Simulation summary

r2SCAN meta-GGA predicts that Ge2Si (I4_1/amd) has a lattice constant a of 3.952 Å, a lattice constant c of 16.75 Å, a density of 4.401 g/cm³ and a mean distance to the nearest neighbour of 2.405 Å.
r2SCAN meta-GGA gives AlBN2 (Pmc21) (-0.5% biaxial strain in the (001) plane) a lattice constant a of 2.811 Å, a lattice constant b of 4.978 Å, a lattice constant c of 4.566 Å, a density of 3.421 g/cm³, a mean distance to the nearest neighbour of 1.655 Å and a shortest distance from B to its first shell of neighbours of 1.556 Å.
HSE06 hybrid DFT gives MgCdSi2P4 (I-4) (-2.4% equibiaxial strain in (001)) a lattice constant a of 5.562 Å, a lattice constant c of 10.66 Å, a density of 3.189 g/cm³, a mean distance to the nearest neighbour of 2.313 Å, a shortest distance from P to its first shell of neighbours of 2.243 Å and a longest distance from P to its first shell of neighbours of 2.543 Å.
r2SCAN meta-GGA gives BaYCuSe3 (Cmcm) (-3% equibiaxial strain in (001)) a lattice constant a of 4.043 Å, a lattice constant b of 13.60 Å, a lattice constant c of 10.82 Å, a density of 5.879 g/cm³, a mean distance to the nearest neighbour of 2.641 Å and a shortest distance from Se to its first shell of neighbours of 2.454 Å.
r2SCAN meta-GGA predicts that double perovskite NaLa2TaO6 (-0.8% equibiaxial strain in (010)) has a lattice constant a of 5.646 Å, a lattice constant b of 6.019 Å, a lattice constant c of 9.804 Å, a density of 6.973 g/cm³, a mean distance to the nearest neighbour of 2.097 Å and a shortest distance from Na to its first shell of neighbours of 2.311 Å.
DFT (PBEsol) predicts that CuIr3 (Cmmm) (-2.4% uniaxial strain along [100]) has a lattice constant a of 5.186 Å, a lattice constant b of 7.757 Å, a lattice constant c of 2.676 Å, a density of 19.75 g/cm³, a mean distance to the nearest neighbour of 2.593 Å and a shortest distance from Cu to its first shell of neighbours of 2.593 Å.
HSE06 hybrid DFT gives CuAu-type CuInS2 (+1.5% equibiaxial strain in (110)) a lattice constant a of 3.941 Å, a lattice constant c of 5.606 Å, a density of 4.628 g/cm³, a mean distance to the nearest neighbour of 2.387 Å, a shortest distance from In to its first shell of neighbours of 2.485 Å and a longest distance from In to its first shell of neighbours of 2.485 Å. When unstrained CuInS2 (chalcopyrite, I-42d) is measured, the density is 4.75 g/cm³. When unstrained CuInS2 (P-4m2) is measured, a = 3.932, c = 5.498 Å (single crystal, single-crystal X-ray diffraction).
r2SCAN meta-GGA predicts that ordered MgS0.25Se0.75 (Pm-3m) has a lattice constant a of 5.400 Å, a density of 3.861 g/cm³, a mean distance to the nearest neighbour of 2.700 Å, a shortest distance from S to its first shell of neighbours of 2.700 Å and a longest distance from S to its first shell of neighbours of 2.700 Å.
DFT (PBEsol) gives NbAsS (Immm) (+3% [001] uniaxial strain) a lattice constant a of 3.421 Å, a lattice constant b of 4.935 Å, a lattice constant c of 12.22 Å, a density of 6.435 g/cm³, a mean distance to the nearest neighbour of 2.505 Å and a shortest distance from S to its first shell of neighbours of 2.556 Å.
r2SCAN meta-GGA gives Ga2Al3N3P2 (R3m) (external pressure of 5 GPa) a lattice constant a of 3.355 Å, a lattice constant c of 42.21 Å, a density of 3.927 g/cm³, a mean distance to the nearest neighbour of 1.983 Å, a shortest distance from P to its first shell of neighbours of 2.207 Å and a longest distance from P to its first shell of neighbours of 2.318 Å.
r2SCAN meta-GGA predicts that ZrPd2In (P6_3/mmc) has a lattice constant a of 4.497 Å, a lattice constant c of 8.486 Å, a density of 9.363 g/cm³ and a mean distance to the nearest neighbour of 2.745 Å.
r2SCAN meta-GGA predicts that Cd3Hg2Zn2Te7 (R3m) has a lattice constant a of 4.548 Å, a lattice constant c of 78.28 Å, a density of 6.262 g/cm³ and a mean distance to the nearest neighbour of 2.763 Å.